yttrium tin telluride Y<sub>2</sub>SnTe<sub>4</sub> (P-1), C2/m order / DFT-HSE06 / volume 35.7 Å^3/atom
MoSi2-type Ti2Pd (I4/mmm), +0.5% uniaxial strain along [001] / DFT-r2SCAN / volume 16.0 Å^3/atom [measured: unstrained Ti2Pd (I4/mmm): volume 16.00 Å³/atom (diffraction)]
PdInSn<sub>4</sub> intermetallic (P4/mmm) / WC / volume 25.8 Å^3/atom
copper niobium oxide Cu<sub>3</sub>NbO<sub>4</sub> (I-42m) / DFT-HSE06 / volume 12.8 Å^3/atom
Zr<sub>2</sub>PtPdGa<sub>2</sub> intermetallic (P-6m2) / DFT-PBEsol / volume 16.6 Å^3/atom
YAgCuSn intermetallic (F-43m) / DFT-r2SCAN / volume 19.7 Å^3/atom
CoTeBr (P3m1) / r2SCAN+rVV10 / volume 23.5 Å^3/atom
aluminum gold oxide AlAu<sub>3</sub>O<sub>6</sub> (C2/m), -0.5% uniaxial strain along [010] / DFT-r2SCAN / volume 12.2 Å^3/atom
BTe<sub>3</sub>O<sub>3</sub>F<sub>15</sub> (P6<sub>3</sub>/m) / r2SCAN+D3(BJ) / volume 14.1 Å^3/atom [measured: volume 15.40 Å³/atom (diffraction)]
Nb3Ru6Ti2Al (Immm) / MACE-MPA-0 (machine-learned potential) / volume 15.1 Å^3/atom
chalcopyrite MgSnSb<sub>2</sub> / DFT-r2SCAN / volume 34.8 Å^3/atom
Nb2MoS2Se4 (P3m1) / r2SCAN+D3(BJ) / volume 21.2 Å^3/atom